## Li2CaI4(110) slab (C2/m, no. 12), 8.6 Å film
HSE12s results
computed Eg (direct): 4.931 eV

## BeCdSe2 (I-42d), (110) surface, 6.0 Å film
HSEsol results
computed Eg (direct): 3.130 eV

## Sn2Ge3Se4Te(010) slab (Cm, no. 8), 6.1 Å film
HSE results
computed Eg (direct): 1.331 eV

## Cs2TeO2F4(010) slab (C2/m, no. 12), 12.5 Å film
HSE12s results
computed Eg (direct): 5.518 eV

## GaBP2(11-20) slab (P3m1, no. 156), 3.5 Å film
HSE results
computed Eg (direct): 2.281 eV

## W3Mo2S5Se5 (Cm, no. 8)
HISS results
remark: doubtful: the k-points may have missed a band edge, or a crossing of bands
computed Eg (direct): 2.256 eV

## InAl4P3Sb2 (R3m, no. 160)
HSE results
computed Eg (direct): 1.222 eV

## K2Ni3S4 (Fddd, no. 70)
EV93 results
computed Eg (direct): 0.953 eV

## CsBC2F8 (P2_1/m, no. 11)
HSE results
computed Eg (direct): 8.360 eV

## AlTiSiN(10-10) slab (P6_3mc, no. 186), 4.9 Å film
HSE results
remark: doubtful: the gap is so narrow that the bands may be crossed or inverted
computed Eg (direct): 0.125 eV

## NaICl2(10-10) slab (P6_3/mmc, no. 194), 15.2 Å film
HSE results
computed Eg (direct): 2.534 eV

## Al6PAs5(100) slab (C2, no. 5), 12.0 Å film
HISS results
computed Eg (direct): 2.047 eV

## GaAl3P3As(11-20) slab (P3m1, no. 156), 9.7 Å film
HISS results
computed Eg (direct): 2.833 eV

## Ag2AsSe3(100) slab (Imm2, no. 44), 9.1 Å film
MS0 results
computed Eg (direct): 0.803 eV

## YTaN2O(100) slab (Pnma, no. 62), 11.4 Å film
GGA-PBEsol results
computed Eg (direct): 2.078 eV
observed: bulk YTaN2O (alloy, Pnma): band gap = 2.1 eV (diffuse reflectance)

## CsCdTlCl6 (P312, no. 149)
HSE results
computed Eg (direct): 3.780 eV

## KCaBrI2 (P2_1/m, no. 11)
HSE results
remark: doubtful: it relaxed to a cell whose proportions differ from the given one's by over 8%
computed Eg (direct): 5.151 eV

## NaAlH4 (I4_1/a, no. 88)
LDA results
computed Eg (direct): 4.364 eV

## Sn2GeSi(10-10) slab (P-3m1, no. 164), 3.7 Å film, hydrogen-capped
r²SCAN results
computed Eg (direct): 0.624 eV

## Sn2Ge3SeTe4 (Imm2), (100) surface, 8.4 Å film
GGA-PBEsol results
computed Eg (direct): 0.274 eV

## In2TeS (Pmn2_1, no. 31)
HSE results
computed Eg (direct): 1.709 eV
hole eff. mass (directional harmonic avg.): 0.436 m₀

## KZnP (P63/mmc), (11-20) surface, 6.1 Å film
PBEsol+D3(BJ) results
computed Eg (direct): 1.069 eV

## Ba4CaTe5 (R-3m), (11-20) surface, 7.2 Å film
HSE results
computed Eg (direct): 1.670 eV

## ZnWO4, (001) film, about 8 Å thick ({101} on the underlying tetragonal axes), with S for the outermost O
GW (G0W0 from r2SCAN) results
computed Eg (direct): 3.035 eV